Computed values

With DFT (PBEsol), we obtain for ZrTaNb4N6 (P3m1) (+0.75% biaxial strain in the (0001) plane) a volume of 10.7 Å³ per atom.

With DFT (PBEsol), we obtain for tetragonal SnTiBa2O6 (P4/mmm, tetragonal) a volume of 13.3 Å³ per atom.

With DFT (PBE), we obtain for NiCrO3 (R3) a volume of 9.5 Å³ per atom.

Calculations on hexagonal Zn3LaSi2 (P6/mmm, hexagonal) with DFT (PBEsol) yield a volume of 17.6 Å³ per atom.

Experimentally, CoSi2 (Fm-3m) at ambient pressure has a volume of 12.87 Å³/atom (diffraction). Calculations on fluorite-type CoSi2 (Fm-3m) (at 2 GPa) with r2SCAN meta-GGA yield a volume of 12.4 Å³ per atom.

With rev-vdW-DF2, we obtain for monoclinic Pb3GeSe4 (Cm, monoclinic) (at 3 GPa) a volume of 26.6 Å³ per atom.

With vdW-DF-cx, we obtain for orthorhombic PbSiCSn (Pmm2, orthorhombic) a volume of 22.6 Å³ per atom.

Measurements on HfO2 (P21/c) find a volume of 11.53 Å³/atom (diffraction). With DFT (PBE), we obtain for t-HfO2 a volume of 11.2 Å³ per atom.

When CdTe (F-43m) is measured, the volume is 34.01 Å³/atom (diffraction). With MACE-MPA-0+D3(BJ) (machine-learned potential), we obtain for zinc-blende CdTe (F-43m, cubic) a volume of 35.1 Å³ per atom.

With r2SCAN meta-GGA, we obtain for monoclinic ordered Ta0.25Nb0.75C (C2/m, monoclinic) (at 4.5 GPa) a volume of 11.1 Å³ per atom.

Calculations on orthorhombic Ge2ZrSiO6 (Pmm2, orthorhombic) with MACE-MPA-0 (machine-learned potential) yield a volume of 13.0 Å³ per atom.

With PET-MAD-S 1.6 (machine-learned potential), we obtain for TaNb2N3 (Amm2) a volume of 10.9 Å³ per atom.

In the lab, Li2S (Fm-3m) shows a volume of 15.62 Å³/atom (diffraction). With CHGNet 0.3.0+D3(BJ) (machine-learned potential), we obtain for cubic Li2S a volume of 14.2 Å³ per atom.

Calculations on Janus SnSSe (+0.75% (0001) biaxial strain) with PBE+D3(BJ) yield a volume of 24.2 Å³ per atom.

In experiments on CdCl2 (R-3m), the volume is 24.94 Å³/atom (diffraction). Calculations on trigonal CdCl2 (P-3m1, trigonal) with SevenNet-l3i5+D3(BJ) (machine-learned potential) yield a volume of 24.8 Å³ per atom.

In experiments on unstrained Mg2GeO4 (Fd-3m), the volume is 10.01 Å³/atom (diffraction). With PET-MAD-S 1.6+D3(BJ) (machine-learned potential), we obtain for Mg2GeO4 (Fd-3m) (+1% biaxial strain in the (110) plane) a volume of 10.1 Å³ per atom.